Computed values

According to DFT (PBE), Ba3Cr2O8 [R-3m] has a lattice constant a of 5.804 Å and a lattice constant c of 21.484 Å. In experiments on it, a = 5.742, c = 21.387 Å (rhombohedral R-3m, hexagonal axes, 300 K, hexagonal setting, powder neutron diffraction).
According to BEEF-vdW, fluorite-type SrCl2 [Fm-3m] has an elastic constant C33 of 64.4 GPa, an elastic constant C44 of 7.3 GPa and an elastic constant C66 of 7.3 GPa. Measurements on it find a C44 of 9.72 GPa.
According to HSEsol, AgPd(IO3)3 [P-1] has a calculated band gap of 3.52 eV.
According to DFT (PBE), SrMn2As2 [P-3m1] has an energy of formation of -0.56 eV/atom.
According to PBE+D3, Cu2SnS3 [Cc] has a lattice constant a of 6.614 Å, a lattice constant b of 11.457 Å, a lattice constant c of 6.640 Å and a cell angle β of 109.71 degrees. In the lab, Cu2SnS3 (Cc) shows a = 6.66, b = 11.54, c = 6.66 Å (powder, XRD, on the paper's own axes).
At the revPBE+D3 level, NbCo3 [P63mc] shows a lattice constant a of 4.643 Å and a lattice constant c of 15.199 Å.
According to hybrid DFT (HSE06), AgAlTe2 [I-42d] has an energy of formation of -0.50 eV/atom.
At the optB88-vdW level, Th3P4-type La3S4 shows an elastic constant C33 of 122 GPa, an elastic constant C44 of 31.1 GPa and an elastic constant C66 of 31.1 GPa.
According to r2SCAN, corrected for spin-orbit coupling, half-Heusler MnNiSb has an energy of formation of -0.38 eV/atom.
At the r2SCAN with independent particles and HSE06's gap level, antifluorite Mg2Sn [Fm-3m] (on the r2SCAN structure) (remark: at long wavelengths) shows a refractive index of 3.93 and a birefringence of 0.000. In experiments on it, the refractive index is 4.2 (at 550 nm, approximate value).
At the BLYP level, hexagonal MnAs shows an energy of formation of -0.15 eV/atom. Experimentally, MnAs (P63/mmc) has a formation enthalpy of -57.7 kJ/mol (NiAs type, 298 K).
According to DFT (PBE), ErVO4 [I4_1/amd] has an energy of formation of -3.05 eV/atom.
At the SCAN level, zircon-type HoVO4 shows a lattice constant a of 7.058 Å and a lattice constant c of 6.243 Å. When it is measured, a = 7.123, c = 6.289 Å (zircon, powder XRD).
According to AM05, Bi2MnTe4 [R-3m] has a spin moment of Mn of 4.16 μB. Measurements on it find an ordered moment of 4.04 μB (for Mn, 10 K, neutron powder diffraction).
According to B3LYP, rock salt YbS [Fm-3m] has a calculated least direct gap of 1.76 eV.
According to B3LYP, PdH [Fm-3m] has an isotropic shear modulus of 22.8 GPa, an isotropic Young's modulus of 65.2 GPa, an isotropic Poisson's ratio of 0.432, an elastic constant C11 of 163 GPa, an elastic constant C12 of 157 GPa and an elastic constant C13 of 157 GPa.
At the HSE06+D3 level, SbSeI [Pnma] shows a lattice constant a of 8.507 Å, a lattice constant b of 4.065 Å and a lattice constant c of 10.234 Å. In experiments on it, a = 8.698, b = 4.127, c = 10.412 Å (diffraction, on the paper's own axes).
According to RPBE, orthorhombic ZnSb [Pbca] has a longitudinal speed of sound of 3.58 km/s, a transverse speed of sound of 2.10 km/s and a Debye temperature of 232 K. As measured, it has a longitudinal speed of sound of 4.088 km/s (polycrystal, 295 K, ultrasonic pulse-echo), a transverse speed of sound of 2.206 km/s (polycrystal, 295 K, ultrasonic pulse-echo) and a Debye temperature of 248 K (orthorhombic ZnSb, single crystal, calorimetric, heat capacity).
At the revPBE level, rock salt BaSe [Fm-3m] shows a TO phonon at Γ of 93.1 cm⁻¹. Experiment gives it a zone-centre TO phonon of 100 cm⁻¹.
According to r2SCAN0, baghdadite (Ca3ZrSi2O9) (remark: of the electrons alone, at long wavelengths) has a refractive index of 1.70 and a birefringence of 0.0243. In experiments on Ca3ZrSi2O9 (P21/c), the refractive index is 1.652 (baghdadite, at 589 nm, least principal value).
At the PBE+U level, CdMoTeO6 [P-42_1m] shows a lattice constant a of 5.346 Å and a lattice constant c of 9.469 Å. When it is measured, a = 5.284, c = 9.059 Å (powder X-ray diffraction).
At the DFT (PBE) level, NaCl-type CsF (remark: of the electrons alone, at long wavelengths) shows a refractive index of 1.51 and a birefringence of 0.000. Measurements on it find a refractive index of 1.481 (at 589 nm).
According to DFT (r2SCAN), Pd3Si [Pnma] has a volume of 14.5 Å³/atom.
According to DFT (PBE), SbSBr [Pnma] has a volume of 31.0 Å³/atom. Experiment gives it a volume of 26.01 Å³/atom (diffraction).
At the vdW-DF2 level, PbFeO(BO3) [Pnma] shows a volume of 13.2 Å³/atom. As measured, it has a volume of 12.43 Å³/atom (diffraction).
At the r2SCANh level, B2 RuGa [Pm-3m] shows a net moment of 0.18 μB/atom.
According to r2SCAN+D4, Eu2W3O12 [C2/c] has a lattice constant a of 7.646 Å, a lattice constant b of 11.353 Å, a lattice constant c of 11.460 Å and a cell angle β of 109.31 degrees.
At the BLYP level, tetragonal BaO2 [I4/mmm] shows an electronic permittivity of 3.38.
According to LAK, hexagonal HfB2 has a lattice constant a of 3.151 Å and a lattice constant c of 3.508 Å. Experimentally, HfB2 (P6/mmm) has a = 3.141, c = 3.47 Å (ZrB2 type, hexagonal, X-ray diffraction).
At the r2SCAN0 level, C49 ZrSi2 (remark: perhaps far from converged in the k-mesh) shows an elastic constant C33 of 331 GPa, an elastic constant C44 of 119 GPa and an elastic constant C66 of 126 GPa.
At the r2SCAN0 level, shandite Co3Sn2S2 shows an energy of formation of -0.30 eV/atom.
At the PBE+D3 level, rock-salt CaO [Fm-3m] shows a bulk modulus of 113 GPa. When CaO (Fm-3m) is measured, the bulk modulus is 117 GPa (rock salt, 298 K, adiabatic, pulse ultrasonics).